First-principles data

When ordered Cd0.5Hg0.5Se [Cm, #8] is calculated with BEEF-vdW, the mean atomic volume is 31.3 Å^3/atom.

When SrAgF4 [I4/mcm, #140] is calculated with HSE, the mean atomic volume is 15.7 Å^3/atom.

When ZrAs2O6F2 [P-3m1] (at 4 GPa) is calculated with r2SCAN+D3(BJ), the mean atomic volume is 12.4 Å^3/atom.

We ran rSCAN on TlYS2 [R3m, #160] and found that its mean atomic volume is 26.3 Å^3/atom.

We ran MACE-MPA-0 (machine-learned potential) on Ca3MnC4 [C2/m, #12] and found that its mean atomic volume is 16.2 Å^3/atom.

We ran PET-MAD-S 1.6 (machine-learned potential) on NaLiCdSiS2Se2 [P1, #1] and found that its mean atomic volume is 23.9 Å^3/atom.

When lithium nitride [Pm-3m, #221] (under uniaxial strain of +3% in the [001] direction) is calculated with MS-PBEl, the mean atomic volume is 15.0 Å^3/atom. As measured, unstrained Li3N (P6/mmm) has a volume of 11.36 Å³/atom (diffraction).

When YAgZnAl2 [I4mm, #107] is calculated with HSE, the mean atomic volume is 19.3 Å^3/atom.

We ran MACE-MPA-0 (machine-learned potential) on Nb2VMn3 [P4/mmm, #123] and found that its mean atomic volume is 13.7 Å^3/atom.

When Al3AsSb2 [P3m1, #156] (-0.8% isotropic strain within the (0001) plane) is calculated with LDA, the mean atomic volume is 26.0 Å^3/atom.

When HfNb2 [P-6m2, #187] is calculated with MACE-MPA-0 (machine-learned potential), the mean atomic volume is 19.4 Å^3/atom.

When Ti4Cr [I4/m, #87] is calculated with GGA-PBEsol, the mean atomic volume is 15.4 Å^3/atom.

We ran PET-MAD-S 1.6 (machine-learned potential) on Hf3SeS2 [Cmcm, #63] and found that its mean atomic volume is 17.7 Å^3/atom.

We ran LDA on Ga2AlP2As [Cm, #8] and found that its mean atomic volume is 20.6 Å^3/atom.

When AuPN2 [I-42d, #122] is calculated with r²SCAN, the mean atomic volume is 11.2 Å^3/atom.

We ran r²SCAN on CsRb2P [Fm-3m, #225] and found that its mean atomic volume is 37.3 Å^3/atom.

We ran OFR2 on Mo5Ru [P4/mmm, #123] and found that its mean atomic volume is 15.2 Å^3/atom.

When MgBi2O6 [C2/m, #12] is calculated with LDA, the mean atomic volume is 13.5 Å^3/atom.

We ran GGA-PBEsol on CsPt2Se3 [R-3m, #166] and found that its mean atomic volume is 28.0 Å^3/atom.

We ran optPBE-vdW on SrCuPtGe2 [I-4m2] and found that its mean atomic volume is 20.1 Å^3/atom.

We ran GGA-PBEsol on epsilon-Ag3Sn [Pmmn, #59] and found that its mean atomic volume is 18.2 Å^3/atom. Experiment gives it a volume of 18.49 Å³/atom (diffraction).

We ran PET-MAD-S 1.6 (machine-learned potential) on TaVB4 [P6/mmm, #191] and found that its mean atomic volume is 8.4 Å^3/atom.

We ran r²SCAN on YAlSi [I41md, #109] and found that its mean atomic volume is 20.3 Å^3/atom. In experiments on YAlSi (Cmcm), the volume is 19.57 Å³/atom (diffraction).

We ran HSE on MgAg2SnSe4 [I-42m] and found that its mean atomic volume is 27.6 Å^3/atom.

When tantalum monosulfide [P63/mmc, #194] is calculated with HSE, the mean atomic volume is 15.1 Å^3/atom.

When Ga2Al3PBi4 [R3m, #160] is calculated with r²SCAN, the mean atomic volume is 29.6 Å^3/atom.

When Cs2TlInI4 [P2/m, #10] is calculated with GGA-PBEsol, the mean atomic volume is 47.5 Å^3/atom.

We ran r²SCAN on NaFeO3 [R-3c, #167] (remark: not the ground state) and found that its mean atomic volume is 9.5 Å^3/atom.

When SrAg2Se2 [P-3m1] is calculated with LDA, the mean atomic volume is 22.9 Å^3/atom.

We ran GGA-PBEsol on BaFeRhP2 [I-4m2] (-0.5% uniaxial strain along [001]) and found that its mean atomic volume is 18.2 Å^3/atom.

We ran r2SCAN+rVV10 on La2Mn2O3S2 [I4/mmm, #139] (remark: not the ground state) and found that its mean atomic volume is 16.8 Å^3/atom.

When ordered Cd0.5Zn0.5Se [P-4m2, #115] (-2% isotropic strain within the (001) plane) is calculated with GGA-PBEsol, the mean atomic volume is 24.7 Å^3/atom.